DFT results

formula; space group; system; method; remark; result; expt.
ordered ZnS0.4Se0.4Te0.2; R3m, #160; -; DFT (PBE); -; "lattice parameter a 4.037 Å; cell length c 49.59 Å; crystallographic density D_x 4.816 g cm⁻³; average nearest-neighbor distance 2.428 Å; min. S–1NN distance 2.341 Å; maximum distance from S to its first-shell neighbors 2.435 Å"; -
Cl1 N1 Nb1; Pmn21, #31; -; r2SCAN+D3(BJ); -; N(E) within ~0.2 eV of E_F 0.339 states/eV per atom; -
Pb2 Se2 Te1 Zn1; Immm, #71; -; DFT (PBEsol); -; ΔE_f -0.36 eV/atom; -
Ti2Si3C5; P3m1; -1% uniaxial strain along [0001]; DFT-LDA; doubtful; m_e* 0.89 m₀; -
ordered TiPtSi0.5Ge0.5; P-4m2, #115; biaxially strained by +0.8% in the (001) plane; DFT (PBE); -; "lattice parameter a 4.233 Å; cell length c 11.78 Å; crystallographic density D_x 9.226 g cm⁻³; average nearest-neighbor distance 2.568 Å; min. Pt–1NN distance 2.547 Å; maximum distance from Pt to its first-shell neighbors 2.609 Å"; -
Al3 As1 P2; P3m1, #156; -1% [0001] uniaxial strain; DFT (PBE); -; static dielectric constant ε_0 10.8; -
ordered Mg0.5Zn0.5Cl2; C2/m, #12; biaxially strained by +1.6% in the (100) plane; PBEsol+D3; doubtful; harmonic mean of the directional hole effective masses 1.010 m₀; -
HfMoN2; Pmmn; -; DFT (PBE); -; N(E) within ~0.2 eV of E_F 0.158 states/eV per atom; -
ordered Ge0.125Si0.875; Cm, #8; -; DFT (PBEsol); doubtful; m_e* 0.26 m₀; -
Hf1 Ir1 Si2; Pmma, #51; -; rSCAN; doubtful: it includes the strain energy of another functional's geometry; ΔE_f -0.55 eV/atom; -
niobium(V) oxychloride; P-421m, #113; +3.6% [100] uniaxial strain; r2SCAN+D3(BJ); -; mean atomic volume 23.3 Å³ per atom; unstrained NbOCl3 (P-421m): volume = 23.43 Å³/atom (diffraction)
Co2 Fe4 Mn1; Fmm2, #42; biaxially strained by -0.8% in the (001) plane; MEAM (force field); -; "E(ε) − E(0) 1.614 meV per atom; average in-plane stress (tensile positive) -2.830 GPa"; -
copper indium sulfide; -; two-dimensional structure; HSEsol; -; CBM depth below vacuum 4.29 eV; -
ordered Ta0.5Nb0.5SeTe; P3m1, #156; -; DFT (PBE); -; N(E) within ~0.2 eV of E_F 0.931 states/eV per atom; -
Ba2 Co1 O6 W1; Fm-3m, #225; biaxially strained by -1.5% in the (001) plane; r2SCAN+rVV10; -; largest single-site spin moment (m_max) 2.678 μB; Ba2 Co1 O6 W1 (Fm-3m): ordered moment = 2 μB (for Co, at 2 K, by neutron diffraction, on a powder)
Mo1 Ta1; Cmmm, #65; biaxially strained by +2.25% in the (100) plane; r2SCAN meta-GGA; -; theoretical bandgap energy 0.00 eV; -